{"compound": "AgAl₄BS₈", "space_group": "F4̄3m", "method": "DFT (r2SCAN)", "V/N [Å³/atom]": 17.4}
{"compound": "BaHgO2", "space_group": "P-31m", "method": "HSEsol", "V/N [Å³/atom]": 20.8, "expt.": "BaHgO2 (P6322): volume = 20.59 Å³/atom (diffraction)"}
{"compound": "KCrF₅", "space_group": "C2/c", "method": "r2SCAN+U", "theoretical minimum vertical gap between the valence and conduction bands [eV]": 1.55}
{"compound": "YPt₂As", "space_group": "Pnma", "method": "DFT (r2SCAN)", "V/N [Å³/atom]": 18.7}
{"compound": "Cs₂MgCl₄", "space_group": "Pnma", "method": "r2SCAN+rVV10", "net magnetization [μB/atom]": 0.00}
{"compound": "Pa₂Ru₃Os₃B₄", "space_group": "P6/mmm", "method": "DFT (r2SCAN)", "remark": "the magnetic order is undecided", "site magnetic moment (max.) [μB]": 0.41, "μ0M [T]": 0.08, "spin polarization ratio at the Fermi energy (absolute value) [%]": 24, "ferromagnetic stabilization energy relative to the lowest competing magnetic order [meV per magnetic atom]": 1}
{"compound": "thallic fluoride", "space_group": "Pnma", "method": "PET-OMAD", "MLIP-predicted thermal pressure coefficient αK_T at 300 K [MPa/K]": 4.33}
{"compound": "cadmium hafnate", "space_group": "R32", "method": "DFT (r2SCAN)", "theoretical minimum vertical gap between the valence and conduction bands [eV]": 3.21}
{"compound": "chalcopyrite MgSnP₂", "method": "DFT (r2SCAN)", "r2SCAN electronic dielectric constant": 8.09}
{"compound": "Ta₃W₂Ge₃C", "space_group": "P6₃/mcm", "method": "DFT (r2SCAN)", "net magnetization [μB/atom]": 0.00}
{"compound": "Lu2Hf5O13", "space_group": "P-1", "method": "r2SCANh", "theoretical minimum vertical gap between the valence and conduction bands [eV]": 5.72, "theoretical Eg (with SOC) [eV]": 5.61, "volumetric mass density [g cm⁻³]": 10.33, "decomposition energy (negative if stable) [meV per atom]": 18}
{"compound": "LiRu2CuAs2", "space_group": "P4mm", "system": "no spin", "method": "r2SCAN+rVV10", "E_form [eV per atom]": -0.34}
{"compound": "YMnAs2", "space_group": "P21/m", "method": "DFT (r2SCAN)", "V/N [Å³/atom]": 19.7}
{"compound": "BeAlB", "space_group": "P6̄2m", "method": "DFT (PBE)", "E_form [eV per atom]": 0.05}
{"compound": "Rb₂Ba₂Te₃", "space_group": "I2₁3", "method": "HSE06 under pressure (with r2SCAN+rVV10's cells and pressures)", "change in the lowest direct HSE06 energy gap per unit volumetric strain [eV]": 0.46}
{"compound": "Cs₄Pu₃O₁₁", "space_group": "C2/m", "method": "DFT (r2SCAN)", "volumetric mass density [g cm⁻³]": 6.74, "decomposition energy (negative if stable) [meV per atom]": 2, "cohesion energy [eV per atom]": 4.96}
{"compound": "Cs₃Rb₂(SCN)₅", "space_group": "P1", "method": "DFT (r2SCAN)", "net magnetization [μB/atom]": 0.00}
{"compound": "chromic arsenate", "space_group": "P2₁/c", "method": "r2SCAN+U", "V/N [Å³/atom]": 9.5}
{"compound": "Pd2ZnAs", "space_group": "Cmcm", "method": "DFT (r2SCAN)", "bulk modulus B [GPa]": 139}
{"compound": "PbSnF₆", "space_group": "R3̄", "method": "hybrid DFT (HSE06)", "theoretical band-gap energy [eV]": 6.60}
{"compound": "cubic perovskite potassium bismuthate", "method": "DFT (r2SCAN)", "E_form [eV per atom]": -1.22}
{"compound": "Ir₃Sb₂Te₄", "space_group": "P2₁/c", "method": "hybrid DFT (HSE06)", "theoretical band-gap energy [eV]": 0.00}
{"compound": "KBaFe₂O₄", "space_group": "I4̄", "method": "DFT (r2SCAN)", "E_form [eV per atom]": -1.95}
{"compound": "cupric molybdate-III", "space_group": "P1̄", "method": "DFT (r2SCAN)", "volumetric mass density [g cm⁻³]": 5.56, "decomposition energy (negative if stable) [meV per atom]": -7, "cohesion energy [eV per atom]": 5.13}
{"compound": "neptunium(IV) fluoride", "space_group": "C2/m", "method": "DFT (r2SCAN)", "V/N [Å³/atom]": 15.3}
{"compound": "WFeCo₂H", "space_group": "P4/mmm", "method": "DFT (r2SCAN)", "site magnetic moment (max.) [μB]": 1.31, "μ0M [T]": 0.30, "spin polarization ratio at the Fermi energy (absolute value) [%]": 8, "ferromagnetic stabilization energy relative to the lowest competing magnetic order [meV per magnetic atom]": 8.7}
{"compound": "PrFeO₃", "space_group": "I4/mmm", "method": "DFT (r2SCAN)", "remark": "4f moments left out", "net magnetization [μB/atom]": 0.00}
{"compound": "Y2MgGeO6", "space_group": "P21/c", "method": "an optimally tuned hybrid (PBE-based)", "optimally tuned short-range exact-exchange fraction [%]": 27.9, "Wannier spread Ω of the orbital used for tuning [Å²]": 1.07}
{"compound": "La₂Tm₄O₉", "space_group": "R3̄", "method": "hybrid DFT (HSE06)", "remark": "4f levels left out", "theoretical minimum vertical gap between the valence and conduction bands [eV]": 4.88}
{"compound": "Ti₆PtZnN₂", "space_group": "Fm3̄m", "method": "DFT (r2SCAN)", "volumetric mass density [g cm⁻³]": 7.02, "decomposition energy (negative if stable) [meV per atom]": 19, "cohesion energy [eV per atom]": 5.64, "N(EF) [per eV per atom]": 0.81}
{"compound": "CuScF6", "space_group": "P21/c", "method": "DFT (PBE)", "theoretical band-gap energy [eV]": 0.57}
{"compound": "W₂CuAl₂", "space_group": "I4/mmm", "method": "DFT (r2SCAN)", "E_form [eV per atom]": -0.07}